Fe<sub>3</sub>ZnY<sub>2</sub> (R-3m, rhombohedral) by MS1 => computed band gap E<sub>g</sub> 0.00 eV
Hg<sub>3</sub>SeTe<sub>2</sub> (I-4m2, tetragonal), -2.25% [100] uniaxial strain, lateral dimensions fixed by LDA+SOC (remark: doubtful: so small a gap may close between the k-points) => computed band gap E<sub>g</sub> 0.04 eV
Sb<sub>2</sub>AsS<sub>2</sub> (C2/m, monoclinic) by SCAN+rVV10 => atomic volume 24.5 Å³ per atom; vs experiment: volume = 24.04 Å³/atom (diffraction)
AuRb<sub>2</sub>F (R-3m, rhombohedral) by r²SCAN => low-frequency dielectric constant 6.9
Zr<sub>2</sub>HfS<sub>2</sub>Se<sub>4</sub> (P3m1, trigonal) by LDA (remark: doubtful: the gap is so narrow that the bands may be inverted) => directionally averaged hole effective mass (harmonic mean) 0.243 m_e
BaSrLi (I4mm) by r²SCAN+rVV10 => ΔH<sub>f</sub> 0.02 eV per atom
NaCl-type magnesium selenide, +3.6% strain applied along the [001] axis by HSE06+BSE => refractive index at λ = 589 nm from the Bethe–Salpeter equation 2.807; vs experiment: unstrained MgSe (halite type, Fm-3m): refractive index = 2.48 (at 589 nm)
CaTiN2 (I-42d, #122), on the lattice of CaSnN2 by r²SCAN => low-frequency dielectric constant 30.5
ordered Cd<sub>0.5</sub>Zn<sub>0.5</sub>S<sub>0.75</sub>Se<sub>0.25</sub> (R3m, rhombohedral) by PET-OMat-S+D3(BJ) (machine-learned potential) => atomic volume 23.1 Å³ per atom
NiPtCoMn (Pmmm, orthorhombic), (001) biaxial strain, ε = -0.75% by optB86b-vdW => total magnetic moment per atom 1.09 μB/atom
tungsten monohydride (P6<sub>3</sub>/mmc, hexagonal), (0001) biaxial strain, ε = -3% by LDA => density of states within about 0.2 eV of the Fermi energy 0.354 states/eV per atom, average Fermi velocity 5.041 10⁵ m/s, strain energy per atom 31.14 meV per atom, mean in-plane normal stress in the tension-positive convention -20.38 GPa
CdGa4Sb4S (R3m) by r²SCAN => D<sub>calc</sub> 5.360 g/cm³, mean distance to the closest neighbouring atom 2.578 angstrom, length of lattice vector a 4.311 angstrom, cell length c 52.57 angstrom, average distance from the S site to its 4 nearest neighbors 2.566 angstrom
MgBe2S3 (Cc) by PET-OMat-S (machine-learned potential) => ΔH<sub>f</sub> -1.14 eV per atom
Cu<sub>3</sub>NiMg<sub>2</sub> (R-3m, rhombohedral) by PET-OMat-S (machine-learned potential) => elastic modulus C<sub>44</sub> 40.17 GPa, Hill-averaged Poisson ratio 0.305, longitudinal sound speed in the polycrystalline material 5.216 km s⁻¹, isotropic aggregate V<sub>S</sub> 2.761 km s⁻¹, Debye temperature derived from elastic moduli 380.9 K
beta-arsenic tritelluride (R-3m, rhombohedral), (0001) biaxial strain, ε = -0.8% by LDA => lowest zone-centre optic mode frequency (negative when imaginary) 60.26 cm^-1
ordered HgSn<sub>0.5</sub>Ge<sub>0.5</sub>P<sub>2</sub> (I-4, tetragonal) by CAM-B3LYP+SOC => computed band gap E<sub>g</sub> 2.86 eV
Al<sub>2</sub>MgSrGe<sub>2</sub> (P-3m1, trigonal) by PET-OMAD-S (machine-learned potential) => ΔH<sub>f</sub> -0.31 eV per atom
Sn<sub>3</sub>TaS<sub>5</sub>Te<sub>3</sub> (Pm, monoclinic) by r²SCAN => density of states within about 0.4 eV of the Fermi energy 0.222 states/eV per atom
SrPt5 (P6/mmm), +1.2% biaxial strain in the (10-10) plane by PBEsol (remark: without LO-TO splitting) => ω<sub>max</sub>(Γ) 213 cm^-1
PbAlO<sub>3</sub> (P-31m, trigonal) by PBEsol => atomic volume 15.0 Å³ per atom
Cu<sub>2</sub>NiMn (I4/mmm, tetragonal), lattice fixed to that of MnPtCu<sub>2</sub> by LDA => total magnetic moment per atom 1.06 μB/atom
Sn<sub>4</sub>Ge<sub>3</sub>PbSi<sub>2</sub> (R3m, rhombohedral) by r²SCAN => D<sub>calc</sub> 5.512 g/cm³, mean distance to the closest neighbouring atom 2.625 angstrom, length of lattice vector a 4.324 angstrom, cell length c 53.35 angstrom, mean bond length at the Si site for 4-fold coordination 2.619 angstrom, mean bond length at the Pb site for 4-fold coordination 2.686 angstrom
Bi<sub>4</sub>MgO<sub>8</sub> (P-1, triclinic), (001) biaxial strain, ε<sub>∥</sub> = +2%, ε<sub>⊥</sub> = 0 by HSE06 => computed min. direct gap 2.107 eV, strain energy per atom 7.774 meV per atom, mean in-plane normal stress in the tension-positive convention 3.938 GPa
Ni<sub>2</sub>CoSc<sub>3</sub> (P4/mmm, tetragonal) by PBEsol => atomic volume 15.0 Å³ per atom
cesium hexafluoroosmate(V) (R-3m, rhombohedral) by WC => ΔH<sub>f</sub> -2.28 eV per atom
Al<sub>2</sub>CuPS<sub>2</sub> (I-4m2, tetragonal) by PET-OMat-S (machine-learned potential) (remark: without LO-TO splitting) => ω<sub>max</sub>(Γ) 451 cm^-1
cadmium metaborate (Cccm, orthorhombic) by SevenNet-l3i5 (machine-learned potential) => ΔH<sub>f</sub> -1.91 eV per atom
InAgTe<sub>2</sub>O<sub>8</sub> (C2/m, monoclinic), lattice fixed to that of AgInSe<sub>2</sub>O<sub>8</sub> by HSE06 => computed min. direct gap 1.828 eV
Cd2ZnTe3 (P3m1), -0.5% biaxial strain in the (0001) plane by r²SCAN => strain energy per atom 0.400 meV per atom, mean in-plane normal stress in the tension-positive convention -0.391 GPa
ordered In<sub>0.75</sub>Ga<sub>0.25</sub>P<sub>0.75</sub>As<sub>0.25</sub> (Amm2, orthorhombic), (001) biaxial strain, ε = +1% by evGW0@r²SCAN => computed band gap E<sub>g</sub> 1.22 eV
silicon carbide (Imm2, orthorhombic), (001) biaxial strain, ε = +3% by SCAN0 => computed band gap E<sub>g</sub> 1.86 eV; vs experiment: unstrained SiC (hexagonal, P63mc): band gap = 3.0 eV (300 K)
ordered Cs<sub>0.5</sub>Rb<sub>0.5</sub>CaAs (P4mm, tetragonal) by PBEsol => directionally averaged hole effective mass (harmonic mean) 0.799 m_e, Hill shear modulus 11.06 GPa, Young's modulus (Voigt–Reuss–Hill average) 28.48 GPa, elastic modulus C<sub>11</sub> 46.31 GPa, elastic modulus C<sub>12</sub> 6.28 GPa